{"compound": "Fe2NiGa", "space_group": "F-43m", "method": "PBEsol+SOC", "net spin moment [μB/atom]": 1.2, "observed": "saturation moment per atom 1.222 μB (inverse Heusler, Hg2CuTi type, SQUID magnetometry)"}
{"compound": "Ti2CuAl3", "space_group": "R-3m", "method": "r2SCAN meta-GGA", "net spin moment [μB/atom]": 0.3}
{"compound": "Gd2O3", "space_group": "R-3c", "method": "TASK", "net spin moment [μB/atom]": 2.8}
{"compound": "quaternary Heusler GaCoFeCr", "method": "r2SCAN meta-GGA", "remark": "doubtful: the cells may be in different spin or electronic states, so their differences needn't come from the stated change", "net spin moment [μB/atom]": 1.0, "observed": "saturation moment per atom 0.5175 μB (cubic quaternary Heusler, LiMgPdSn type, 8 K, magnetisation isotherm)"}
{"compound": "stannite SnMnCu2S4", "space_group": "I-42m", "method": "GGA-PBEsol", "net spin moment [μB/atom]": 0.6, "observed": "saturation moment per atom 0.5875 μB (in a saturating field, 1.4 K, vibrating-sample magnetometry)"}
{"compound": "Mn2N", "space_group": "Pnnm", "method": "PBEsol+SOC", "net spin moment [μB/atom]": 1.4}
{"compound": "ZnFeOsTa", "space_group": "Imm2", "method": "HISS", "net spin moment [μB/atom]": 0.8}
{"compound": "PdIr2Cr3Zr6", "space_group": "Cmmm", "method": "r2SCAN meta-GGA", "net spin moment [μB/atom]": 0.3}